DFT results

EAM (force field) run on Ni5Pd2Fe (I4/mmm, No. 139), 1.5 GPa finished: volume = 12.0 Å³ per atom
PBEsol run on Al2Cd2Y (I4/mmm, No. 139) finished: volume = 21.1 Å³ per atom
LDA run on HfCs2F4I2 (I4/mmm, No. 139) finished: volume = 29.9 Å³ per atom
r2SCAN run on Sn6Ru5Co (C2/m, No. 12), under biaxial strain of -1.2% in the (001) plane (remark: doubtful) finished: volume = 19.2 Å³ per atom
mBEEF run on antiperovskite SnBa3O, under biaxial strain of +2.4% in the (110) plane finished: volume = 34.1 Å³ per atom; vs measured: unstrained SnBa3O (Pm-3m): volume = 32.34 Å³/atom (diffraction)
rVV10 run on C9H14Cl6N2O4 (P2_1, No. 4) finished: volume = 11.6 Å³ per atom; vs measured: volume = 12.39 Å³/atom (293 K, diffraction)
SCAN+rVV10 run on TlI-type SnS finished: volume = 23.8 Å³ per atom; vs measured: SnS (Pnma): volume = 24.19 Å³/atom (diffraction)
PBEsol run on Cd3Pb3SeTe5 (Cm, No. 8) finished: volume = 30.0 Å³ per atom
PET-OMat-S+D3(BJ) (machine-learned potential) run on H3Se2 (P1), at 4 GPa finished: volume = 13.0 Å³ per atom
r2SCAN run on Hf4C2AsSe (P-6m2, No. 187) finished: volume = 15.8 Å³ per atom
optB88-vdW run on Ir3Ta (I4/mmm, No. 139) finished: volume = 15.3 Å³ per atom; vs measured: Ir3Ta (Pm-3m): volume = 14.67 Å³/atom (diffraction)
PBEsol run on Zn2CdMgO4 (R3m, No. 160), under biaxial strain of +1% in the (11-20) plane finished: volume = 13.0 Å³ per atom
r2SCAN run on CrB-type ZrSi, [001] axis strained uniaxially by -3% finished: volume = 17.4 Å³ per atom; vs measured: unstrained ZrSi (Cmcm): volume = 17.49 Å³/atom (diffraction)
MACE-MPA-0 (machine-learned potential) run on TaZrSr2O6 (Fm-3m, No. 225) finished: volume = 14.0 Å³ per atom
r2SCAN run on CdMgSe2 (P4/mmm, No. 123) finished: volume = 21.9 Å³ per atom
r2SCAN run on Zr2Ni12Si7 (P-3) finished: volume = 12.2 Å³ per atom
EAM (force field) run on FeCoNi5 (R3m) finished: volume = 11.0 Å³ per atom
HSE06 run on Ni5AgIn9 (P31m) finished: volume = 18.3 Å³ per atom
r2SCAN-L run on AlCr6Si (P4/mmm, No. 123) (remark: doubtful) finished: volume = 12.3 Å³ per atom
PET-OMAD-S (machine-learned potential) run on MgRbSb (P4/nmm, No. 129) finished: volume = 33.0 Å³ per atom
PET-MAD-S 1.6 (machine-learned potential) run on AlIr6Zr (P4/mmm, No. 123), [001] axis strained uniaxially by +2% finished: volume = 14.9 Å³ per atom
PBEsol run on Cu4Fe3 (R3, No. 146) finished: volume = 11.2 Å³ per atom
MACE-MPA-0 (machine-learned potential) run on Ca2LaNbO6 (C2/m) finished: volume = 14.7 Å³ per atom
CHGNet 0.3.0 (machine-learned potential) run on orthorhombic CoMnGe finished: volume = 13.1 Å³ per atom
MACE-MPA-0 (machine-learned potential) run on BiInCsH (P3m1, No. 156), under biaxial strain of +2% in the (0001) plane finished: volume = 34.4 Å³ per atom
rVV10 run on C2H5F6N2As (P2_1/c, No. 14) finished: volume = 10.4 Å³ per atom
PET-MAD-S 1.6+D3(BJ) (machine-learned potential) run on C16H11ClO (P1, No. 1), under biaxial strain of +0.5% in the (001) plane finished: volume = 10.2 Å³ per atom; vs measured: unstrained C16H11ClO (P1): volume = 10.22 Å³/atom (100 K, diffraction)
PBEsol run on Cu3AsTe4 (Pmn2_1, No. 31), under biaxial strain of -1.5% in the (001) plane finished: volume = 25.4 Å³ per atom
SOGGA run on Ti5Se4 (I4/m, No. 87), 2.5 GPa finished: volume = 16.9 Å³ per atom
vdW-DF2 run on Ag6AsPS6 (R3, No. 146), 1 GPa finished: volume = 24.0 Å³ per atom
PET-OMat-S (machine-learned potential) run on Fe2YbO4 (C2/m, No. 12) finished: volume = 12.7 Å³ per atom; vs measured: Fe2YbO4 (R-3m): volume = 12.33 Å³/atom (diffraction)
r2SCAN run on Ga5Sb2AsTe3 (Pmm2, No. 25) finished: volume = 29.3 Å³ per atom